Calculated properties

| crystal | space group | system | method | remark | average volume per atom [Å3/atom] | experiment |
|---|---|---|---|---|---|---|
| cubic perovskite NiNdO3 | - | - | DFT (PBEsol) | not the ground state | 10.4 | NiNdO3 (Pnma): volume = 11.03 Å³/atom (diffraction) |
| Li2ThN2 | P-3 | at 6 GPa | r2SCAN meta-GGA | - | 12.4 | Li2ThN2 (P-3) at ambient pressure: volume = 13.11 Å³/atom (diffraction) |
| 4H-Ge | P63/mmc, no. 194 | -1.5% biaxial strain in the (10-10) plane | DFT (PBEsol) | - | 22.5 | unstrained Ge (Fd-3m): volume = 22.64 Å³/atom (298 K, diffraction) |
| ordered Ge0.4Si0.6C | P3m1, no. 156 | -1.5% biaxial strain in the (0001) plane | GFN1-xTB (tight binding) | - | 11.4 | - |
| SiO2 | Ima2, no. 46 | - | PET-OMAD-S (machine-learned potential) | - | 18.2 | SiO2 (P3121): volume = 12.62 Å³/atom (diffraction) |
| brizziite (NaSbO3) | - | - | DFT (PBE) | - | 13.6 | volume = 12.92 Å³/atom (diffraction) |
| half-Heusler CoTiSb | - | at 4 GPa | LDA+U+SOC | - | 15.4 | - |
| ordered CdS0.5Se0.5 | P3m1, no. 156 | -1.5% biaxial strain in the (0001) plane | DFT (PBE) | - | 27.7 | - |
| TaSi2 | Fm-3m, no. 225 | - | MACE-MPA-0 (machine-learned potential) | - | 18.6 | TaSi2 (P6422): volume = 14.47 Å³/atom (diffraction) |
| Ni3Pt3FeMn | P4mm, no. 99 | - | MACE-MPA-0 (machine-learned potential) | - | 13.4 | - |
| Al8Cu3Co | C2, no. 5 | - | EAM (force field) | - | 15.7 | - |
| ordered Sn0.125Ge0.125Si0.75 | Cm, no. 8 | +0.8% biaxial strain in the (010) plane | PET-MAD-S 1.6 (machine-learned potential) | - | 22.4 | - |
| Mo5B6 | Cmmm, no. 65 | - | DFT (PBEsol) | - | 9.7 | - |
| In2Cu | Amm2, no. 38 | at 1 GPa | DFT (PBE) | - | 22.6 | - |
| Pb2CoZnS4 | P4/mmm | - | PET-OMat-S (machine-learned potential) | - | 25.6 | - |
| hexagonal TiB2 | - | - | DFT (PBEsol) | - | 8.4 | volume = 8.55 Å³/atom (diffraction) |